DFT results

Formula  Symmetry  Case  Theory  Remark  Calculated smallest direct gap [eV]  measured
K2CaC2O6  R-3m  -  HSE06  -  6.290  -
Ga3AlAs2P2  Cm  -  r2SCAN  -  1.671  -
SnSi11  R3  -  LAK  -  1.593  -
rock-salt CsF  Fm-3m  at 4 GPa  HSE06@PBE  -  7.479  -
ordered In0.5Al0.5N  No. 156  -  WC  -  0.647  In0.5Al0.5N (alloy, wurtzite, P63mc): optical gap = 2.56 eV (film, sputtered on sapphire, degenerate n-type 10^20-10^21 cm-3, Burstein-Moss shifted)
ordered In0.75Ga0.25P  No. 38  cell parameters taken from In3GaAs4  B3LYP  -  1.161  In0.75Ga0.25P (P63mc): band gap = 1.6 eV (nanostructure, 10 K, photoluminescence assigned to band-to-band emission)
Cd6S2Se3Te  No. 157  uniaxial strain ∥ [0001]: +2.4%  HSE06@PBE  -  1.552  -
α-lead(II) oxide  -  -  r2SCAN+rVV10  -  2.570  smallest direct gap = 2.84 eV (300 K, optical absorption)
KLaSn2O6  No. 123  input structure in space group P4/mmm  PBE0@PBE  -  4.499  -
In3GaTeSe3  No. 156  +2.4% biaxial (0001) strain at constant perpendicular cell length  HSE06  doubtful: the step to a band edge, which was taken from another method's bands, may not hold here  0.363  -
Na3OI  No. 221  (001) biaxial strain, ε = -1.2%  HSE06@PBE  -  3.543  -
HgCd7S6Te2  No. 156  (0001) biaxial strain, ε = +2%  HSE06  -  0.524  -
Ga3AlAs4  R3m  -  PBEsol  -  0.636  Ga0.75Al0.25As (alloy, F-43m): band gap = 1.81 eV (film, 300 K, direct, reflectivity)
InGaO3  R3c  -  PBEsol  -  1.743  InGaO3 (β-Ga2O3 type, C2/m): band gap = 3.3 eV (approximate)
Ga2AlP3  No. 9  uniaxial strain ∥ [001]: +1.5%  HSE06@PBE  -  2.729  -
Ga4Al3N4P3  No. 8  -  PBEsol  -  0.295  -
HfSnTe2Se2  No. 5  uniaxial strain ∥ [100]: -0.75%  r2SCAN  -  0.716  -
Cd2ZnS3  No. 5  -  PBE  -  1.371  -
marcasite-type osmium diphosphide  -  -  PBE  -  1.084  -
cubic cesium lead bromide  -  -  HSE06@PBE  -  2.385  -
Pb2SnTiO6  No. 99  -  PBE  -  2.330  -
kieserite-type MgH2SeO5  -  uniaxial strain ∥ [010]: +1.5%  PBE+D3(BJ)  -  3.257  -
rutile-type zirconia  No. 136  (001) biaxial strain, ε = -2.25%  PBEsol  -  3.629  unstrained ZrO2 (monoclinic, P21/c): smallest direct gap = 5.3 eV (electron energy loss spectroscopy)
AlInGa4P4As2  No. 8  (100) biaxial strain, ε = -1%  HSE06  -  2.245  -